Compound	Symmetry	Method	r2SCAN frequency of the softest cell-doubling mode (imaginary shown as negative) [cm^-1]	Largest vibrational wavenumber at the Brillouin-zone centre (r2SCAN, LO shift omitted) [cm^-1]	Frequency of the lowest-lying optic mode at the Brillouin-zone centre (r²SCAN, imaginary taken as negative) [cm^-1]	First moment of the normalized r2SCAN phonon density of states [cm^-1]	Zero-point vibrational energy (ZPVE) from the r2SCAN meta-GGA [meV atom⁻¹]	r2SCAN ratio of the top to the bottom of the first phonon gap (1 if gapless)	measured
Ag2MgSiSe4	I-42m	r²SCAN+rVV10, harmonic	18	415	35	166	30.9	1.1	-
chalcopyrite LiGaTe2	I-42d	r²SCAN+rVV10, harmonic	31	324	49	168	31.3	1.13	highest zone-centre phonon 340 cm⁻¹ (Raman and infrared spectra)
Er2SI2	R-3m	r²SCAN+rVV10, harmonic	12	328	61	139	25.9	1.67	-
imiterite (Ag2HgS2)	-	r²SCAN+rVV10, harmonic	21	331	24	137	25.5	1.24	-
Sc4SiTe3	P2/c	r²SCAN+rVV10, harmonic	44	347	66	169	31.4	1.1	-
sulvanite-type copper vanadium telluride	-	r²SCAN+rVV10, harmonic	37	294	64	149	27.8	1.51	-
Ag2InGaSe4	I-4	r²SCAN+rVV10, harmonic	20	241	18	131	24.4	1.04	-
ZnAlSbTe	R3m	r²SCAN+rVV10, harmonic	37	324	47	164	30.5	1.1	-